Calculated properties

Calculations on RbFe4Ni3As2 (R-3m, No. 166) with r2SCAN yield a largest atom-resolved magnetic moment of 2.96 μ_B, a volume magnetization μ0M of 0.97 T, a magnitude of the spin polarisation P at the Fermi energy of 40 % and a magnetic energy difference ΔE = E_other − EFM (lowest-energy other order) of 0.0 meV per magnetic atom. Calculations on HgGaI3Br (P-1, No. 2) with optB86b-vdW yield a volume of 36.6 Å³/atom. Calculations on Gd2Rh4CdPb (P4/mmm, No. 123) with r2SCAN yield a net spin moment of 1.77 Bohr magnetons per atom. Calculations on Sn4SCl6 (Imm2) with HSEsol yield a volume of 26.3 Å³/atom. With r2SCAN+U, we obtain for Ba6Mo3O11 (Immm, No. 71) a volume of 16.6 Å³/atom. Calculations on ScZrCoNiGa2 (Pmn21) (no spin) with PBE yield a shear modulus μ of 34 GPa and a Young's modulus of 92 GPa. Calculations on Sc3Ni2As2 (R-3m, No. 166) with r2SCAN (remark: the magnetic order is undecided) yield a net spin moment of 0.09 Bohr magnetons per atom. With r2SCAN, we obtain for TlAuS2 (C2/m) a heat of formation of -0.21 eV/atom. Calculations on metaboric acid (HBO2) (P1, No. 1) with HSE06 yield a calculated bandgap of 7.99 eV. With r2SCAN, we obtain for potassium pyrosulfate (K2S2O7) (Imm2, No. 44) a calculated bandgap of 5.81 eV. Calculations on LaCoPH (P4/nmm) with r2SCAN yield a calculated density of 6.26 g cm⁻³, a formation energy ΔEcp relative to the most competing phases of -17 meV atom⁻¹, an atomisation energy per atom of 4.59 eV/atom and a total DOS at the Fermi energy of 0.41 per eV per atom. With r2SCAN, we obtain for alpha-PdBi2 (C2/m, No. 12) a volume of 25.7 Å³/atom. In experiments on it, the volume is 24.95 Å³/atom (diffraction).